Calculated properties

According to GFN1-xTB (tight binding), InGa₃O₆ (space group R3) (-0.8% biaxial strain in the (0001) plane) has a strain energy Es of 1.175 meV per atom and an average in-plane stress (σxx + σyy)/2 (tensile > 0) of -2.161 GPa.
According to PET-OMAD-S (machine-learned potential), layered perovskite Li₂La₂Ti₃O₁₀ (at 8 GPa) has a volume per atom of 10.7 Å3/atom.
According to GFN1-xTB (tight binding), W₃MoS₈ (space group Imm2) (-3% biaxial strain in the (010) plane) has a theoretical band gap Eg of 1.63 eV. Experimentally, Mo0.25W0.75S2 (alloy, P63/mmc) has an optical gap of 1.9 eV (1 layer, reflectance contrast at room temperature).
At the r2SCAN level, Al2NP (space group P-4m2) shows a transverse elastic wave velocity in the polycrystal of 5.074 km/s and a Debye temperature (elastic) of 686.8 K.
According to SCAN, Ga2AlAs2Sb (space group I-4m2) (remark: doubtful: it includes the strain energy of another functional's geometry) has a ΔEf of -0.35 eV atom⁻¹.
At the MACE-MPA-0 (machine-learned potential) level, TaNbO₅ (space group Pm) (-0.75% biaxial strain in the (001) plane) (remark: doubtful) shows a strain energy Es of 2.206 meV per atom and an average in-plane stress (σxx + σyy)/2 (tensile > 0) of -3.324 GPa.
At the MACE-MPA-0 (machine-learned potential) level, AgSbOS (space group P3m1) shows a volume per atom of 19.7 Å3/atom.
At the PBE+D3(BJ) level, CdZnTe₂ (space group P-4m2) (-1.2% biaxial strain in the (110) plane) shows a volume per atom of 31.0 Å3/atom.
At the PBEsol level, FeCo₂ (space group C2/m) shows a magnetic moment of 1.89 μB/atom.
At the RPBE level, TaB (space group Fm-3m) (remark: without LO-TO splitting) shows a highest optical phonon frequency at Γ of 573 cm^-1.
At the PBEsol level, MnFeTiO₅ (space group Cm) shows a ΔEf of -2.04 eV atom⁻¹.
According to MACE-MPA-0 (machine-learned potential), TaWAl (space group P-6m2) has a ΔEf of 0.11 eV atom⁻¹.